Simulation summary

| Compound | Space group | System | Method | Remark | Result | experimental value |
|---|---|---|---|---|---|---|
| intermetallic Pd4Ag3 | I4/mmm, #139 | - | r2SCAN meta-GGA | - | ΔH_f -0.06 eV atom⁻¹ | - |
| intermetallic TiNbRu6 | P4/mmm, #123 | - | r²SCAN+SOC | - | ΔH_f -0.18 eV atom⁻¹ | - |
| Pb5SSe3Te | I4mm, #107 | -0.75% uniaxial strain along [001] | HSE06 hybrid DFT | - | computed band gap E_g 0.78 eV | - |
| FeC2N2S2 | C2/m, #12 | - | DFT-LDA | not the ground state; doubtful: it includes the strain energy of another functional's geometry | ΔH_f 0.19 eV atom⁻¹ | - |
| CuGeNO | Pmmn, #59 | - | HSE06 hybrid DFT | - | lowest zone-center optical phonon frequency (negative if imaginary) 64.55 cm⁻¹ | - |
| Sr4SiGeO8 | F222, #22 | +2.25% shear strain between [100] and [001] | HSE06 hybrid DFT | - | computed band gap E_g 5.35 eV | - |
| Sc2O2Se | P-3m1 | - | r2SCAN meta-GGA | - | electron effective mass m* 0.77 m₀ | - |
| SnGe5C2 | Cmm2, #35 | - | WC | - | average volume per atom 18.1 Å3/atom | - |
| AgPN2 | I-42d, #122 | - | r2SCAN meta-GGA | without LO-TO splitting | highest Γ-point phonon frequency 1108 cm⁻¹ | - |
| intermetallic BaMg2Cu2 | I4/mmm, #139 | -1.5% uniaxial strain along [001] | SG4 | - | lowest zone-center optical phonon frequency (negative if imaginary) 95.78 cm⁻¹ | - |
| Ta2TiB6 | P6/mmm | - | SevenNet-0 (machine-learned potential) | - | elastic stiffness coefficient c44 82.01 GPa; ν_VRH 0.357; isotropic aggregate V_P 6.741 km s⁻¹; v_t (polycrystal) 3.180 km s⁻¹; elastic Debye temperature θ_D 511.0 K | - |
| intermetallic Sc2PdAg | Fm-3m, #225 | - | DFT-LDA | - | ΔH_f -0.61 eV atom⁻¹ | - |
| ZnSnO3 (zinc tin oxide) | C2/m, #12 | - | GGA-PBEsol | - | Hill shear modulus 47.19 GPa; Hill-averaged Young's modulus 126.2 GPa; ν_VRH 0.337; isotropic aggregate V_P 5.520 km s⁻¹; v_t (polycrystal) 2.735 km s⁻¹ | - |
| Lu3CuAg2O6 | C2/m | - | r²SCAN+rVV10 | - | alloy formation enthalpy from the R-3m parent compounds LuCuO2 and LuAgO2 15.07 meV/atom | - |
| Zn2GaPN4 | I-4, #82 | +2% biaxial strain in the (001) plane | HSE06 hybrid DFT | - | computed E_g^dir 4.298 eV; energy relative to the unstrained structure 6.517 meV/atom; ⟨σ_∥⟩ (tension positive) 4.805 GPa | - |
| Sc4Se3SCl4 | Fmm2, #42 | +1% biaxial strain in the (001) plane | r²SCAN+D3(BJ) | - | computed band gap E_g 1.85 eV | - |
| CaZnSi2 (calcium zinc silicide) | R-3m, #166 | - | r²SCAN-L | doubtful | electronic density of states near the Fermi level (within about 0.2 eV) 0.396 states/eV per atom | - |
| HfSi2GeO8 | Cmm2, #35 | - | DFT-LDA | doubtful: it includes the strain energy of another functional's geometry | ΔH_f -2.97 eV atom⁻¹ | - |
| altaite (PbTe) | - | +2.4% uniaxial strain along [111] | SevenNet-0 (machine-learned potential) | without LO-TO splitting | highest Γ-point phonon frequency 48 cm⁻¹ | unstrained PbTe (rock salt, Fm-3m): highest zone-centre phonon 18 cm⁻¹ (5 K, optical spectroscopy) |
| Zn4Se3Te | Pmm2, #25 | +3.6% shear strain between [100] and [001] | HSE06 hybrid DFT | - | computed E_g^dir 2.171 eV | - |
| Te2Se | R3m, #160 | -1.2% biaxial strain in the (0001) plane | evGW@r²SCAN | - | computed band gap E_g 0.77 eV | - |
| Cs2TeSOF4 | Cm, #8 | - | GGA-PBEsol | - | lowest zone-center optical phonon frequency (negative if imaginary) 37.91 cm⁻¹; orientationally averaged electronic relative permittivity ε_r,∞ 2.767; zero-frequency electronic refractive index (directional average) 1.664 | - |
| In2Al2PAs3 | R3m, #160 | - | optB86b-vdW | - | computed band gap E_g 0.47 eV | - |
| ScAuAg2 | P4mm | - | DFT-LDA | - | ΔH_f -0.39 eV atom⁻¹ | - |